Lu5Mn6Co13 (space group R-3m) | PBE | volume per atom: 13.8 Å3/atom
Hf2ZrVSe8 (space group P-3m1) | PBE+D3(BJ) | volume per atom: 22.9 Å3/atom
Nb3TiC2 (space group Cm) | PBEsol | volume per atom: 13.5 Å3/atom
TiVO4 (space group I-4m2), -1% biaxial strain in the (110) plane | PBE | volume per atom: 11.2 Å3/atom
NiAg (space group R-3m) | PBE | volume per atom: 14.4 Å3/atom
SrPbNb2O6 (space group P4/mmm), +2% uniaxial strain along [001] | PET-MAD-S 1.6 (machine-learned potential) | volume per atom: 13.4 Å3/atom
h-boron nitride (space group P63/mmc), +2% uniaxial strain along [11-20] | GFN1-xTB (tight binding) | volume per atom: 9.3 Å3/atom [experimental value: unstrained BN (P63/mmc): volume = 9.04 Å³/atom (diffraction)]
ordered Hf0.5Zr0.5Mo2N3 (space group P3m1), +1.6% biaxial strain in the (0001) plane | PET-OMat-S (machine-learned potential) | volume per atom: 10.9 Å3/atom
rutile SnO2 (space group P42/mnm), at 4.5 GPa | SevenNet-l3i5 (machine-learned potential) | volume per atom: 12.3 Å3/atom [experimental value: SnO2 (P42/mnm) at ambient pressure: volume = 11.91 Å³/atom (diffraction)]
alpha-cesium chloride, +0.75% biaxial strain in the (001) plane | PBEsol | volume per atom: 34.1 Å3/atom [experimental value: unstrained CsCl (Pm-3m): volume = 34.84 Å³/atom (diffraction)]
Ca4SnPbO8 (space group P2/m) | r2SCAN | volume per atom: 13.5 Å3/atom
CsRb3Se6 (space group Cm) | PET-MAD-S 1.6 (machine-learned potential) | volume per atom: 35.5 Å3/atom
Hf4WC5 (space group R-3m), +1.6% uniaxial strain along [0001] | PBE | volume per atom: 12.0 Å3/atom
indium (In) (space group I4/mmm) | PBE+D3(BJ) | volume per atom: 26.3 Å3/atom [experimental value: volume = 26.14 Å³/atom (diffraction)]
CaLaNi2O6 (space group Fm-3m) | PBEsol | volume per atom: 10.5 Å3/atom
InGa2N3 (space group P63mc), +2% uniaxial strain along [11-20] | PBEsol | volume per atom: 12.8 Å3/atom
RuCoCu4Al6 (space group P2/m), at 1.5 GPa | PW91 | volume per atom: 13.9 Å3/atom
nickel phosphorus trisulfide (NiPS3) (space group C2/m) | PBE+D3(BJ) | volume per atom: 17.6 Å3/atom
ordered Hf0.5Ti0.5N (space group Pmmn) | PET-OMat-S (machine-learned potential) | volume per atom: 10.8 Å3/atom
AgSbPCl (space group Amm2), at 4.5 GPa | LDA | volume per atom: 19.5 Å3/atom
LaPbAlTiO6 (space group F-43m) | PBE | volume per atom: 11.8 Å3/atom
η-AuSn4 (space group Ccce) | r2SCAN | volume per atom: 25.5 Å3/atom [experimental value: AuSn4 (Aea2): volume = 24.84 Å³/atom (diffraction)]
Cd3S2Se (space group I-4m2) | MACE-MPA-0 (machine-learned potential) | volume per atom: 27.5 Å3/atom
NaCl-type cerium monocarbide | PBEsol | volume per atom: 16.8 Å3/atom